Calculated properties

According to r2SCAN+D3(BJ), C12H10Cl2HgN2O4 in P-1, #2 (-1.5% biaxial strain parallel to (001)) has an average volume per atom of 10.8 A^3/atom. Experimentally, unstrained C12H10Cl2HgN2O4 (P-1) has a volume of 11.63 Å³/atom (298 K, diffraction). According to HSE06, Fe8Li3ZnGe4 in I4/mmm, #139 (remark: doubtful: the cell isn't fully relaxed) has an average volume per atom of 14.0 A^3/atom. According to r2SCAN, V3Se in I-42m, #121 (+4.5% uniaxial strain parallel to [001]) has an average volume per atom of 13.8 A^3/atom. According to HSE06, ScIn3S6 in R32, #155 (R32 ordered phase, 38% dissimilar pairs) has an average volume per atom of 21.9 A^3/atom. According to r2SCAN, VMo4Sn in Cmmm, #65 (pressure: 1.5 GPa) has an average volume per atom of 15.9 A^3/atom. According to r2SCAN, Zr6CuAuAl4 in I4/mmm, #139 has an average volume per atom of 18.9 A^3/atom. At the PET-OMAD-S (machine-learned potential) level, C15 NbCr2 in Fd-3m (at 4.5 GPa) shows an average volume per atom of 13.2 A^3/atom. In the lab, NbCr2 (Fd-3m) at ambient pressure shows a volume of 14.13 Å³/atom (diffraction). According to PBEsol, Ca2SnN2 in C2/m, #12 has an average volume per atom of 16.4 A^3/atom. At the r2SCAN level, LaOs2Zn2C in P4/mmm, #123 shows an average volume per atom of 15.9 A^3/atom. According to HSEsol, alpha-molybdenum monoboride (+1% uniaxial strain parallel to [001]) has an average volume per atom of 10.1 A^3/atom. In experiments on unstrained MoB (I41/amd), the volume is 10.23 Å³/atom (diffraction). According to r2SCAN, CaAuAg3 in I4mm has an average volume per atom of 21.5 A^3/atom. According to HSE06, cubic CaVO3 has an average volume per atom of 10.7 A^3/atom. According to SevenNet-l3i5 (machine-learned potential), IrRu8 in I4/mmm, #139 has an average volume per atom of 14.0 A^3/atom. At the MACE-MPA-0 (machine-learned potential) level, TiV2Mo in Immm, #71 shows an average volume per atom of 14.9 A^3/atom. According to HSE06, KAlSe2 in I-42d, #122 (pressure: 2 GPa) has an average volume per atom of 27.0 A^3/atom. At the PBEsol level, 3R-silver indium oxide (-2% biaxial strain parallel to (11-20)) shows an average volume per atom of 14.4 A^3/atom. Experiment gives unstrained AgInO2 (R-3m) a volume of 14.63 Å³/atom (diffraction).